First-principles data

LaNiTe (P63/mmc) | PBE | enthalpy of formation: -0.97 eV atom⁻¹
CrZrB8 (Pmmm, No. 47) | r2SCAN | enthalpy of formation: -0.03 eV atom⁻¹
praseodymium cobaltate (Pnma, No. 62) | r2SCAN+U | enthalpy of formation: -2.48 eV atom⁻¹
TiFeN2 (R-3m, No. 166) | r2SCAN+rVV10 | enthalpy of formation: -1.07 eV atom⁻¹
CuFeSiO4 (Imma) | r2SCAN+U | enthalpy of formation: -1.94 eV atom⁻¹
cubic caesium lithium molybdate | r2SCAN | enthalpy of formation: -2.32 eV atom⁻¹
PbB2O3F2 (P21) | r2SCAN+rVV10 | enthalpy of formation: -2.63 eV atom⁻¹
Be2EuSi2O7 (C2, No. 5) | r2SCAN | enthalpy of formation: -3.09 eV atom⁻¹
LaRbS2 (R-3m, No. 166) | HSEsol | enthalpy of formation: -2.10 eV atom⁻¹
SrThTa2O8 (P2) | r2SCAN | enthalpy of formation: -3.47 eV atom⁻¹
Ba4(Se2)(HF2)2F4 (I4/mmm) | r2SCAN+rVV10 | enthalpy of formation: -3.11 eV atom⁻¹
Sr2AlH4(BH4)2Cl (C2221) | r2SCAN | enthalpy of formation: -0.53 eV atom⁻¹
disilver telluride (P2_1/c, No. 14) | PBE | enthalpy of formation: -0.04 eV atom⁻¹ [measured: formation enthalpy -37.3 kJ/mol]
PtMgLiSb (F-43m, No. 216) | r2SCAN | enthalpy of formation: -0.47 eV atom⁻¹
cadmium germanium nitride (I-42d, No. 122) | HSEsol | enthalpy of formation: -0.08 eV atom⁻¹
ordered ThSe0.5S1.5 (Pmn2_1, No. 31) | rev-vdW-DF2 | enthalpy of formation: -2.07 eV atom⁻¹
Mn5Zn3O12 (P1, No. 1) | PBE | enthalpy of formation: -1.59 eV atom⁻¹
Pd2MnIn (Fm-3m) | r2SCAN | enthalpy of formation: -0.56 eV atom⁻¹
TcO2 (P21/c) | r2SCAN+rVV10 | enthalpy of formation: -1.71 eV atom⁻¹ [measured: formation enthalpy -433 kJ/mol (monoclinic)]
InAlSi2O6 (Fmm2) | r2SCAN | enthalpy of formation: -2.75 eV atom⁻¹
Cu2MgO4 (C2/c) | r2SCAN | enthalpy of formation: -1.26 eV atom⁻¹
AgInTe2 (I-42d) | PBEsol | enthalpy of formation: -0.22 eV atom⁻¹ [measured: formation enthalpy -0.3187 eV/atom]
SbF5 (Cmc21) | r2SCAN+U | enthalpy of formation: -2.40 eV atom⁻¹
Hf2LuRbO6 (P-3m1, No. 164) | HSE06 | enthalpy of formation: -3.21 eV atom⁻¹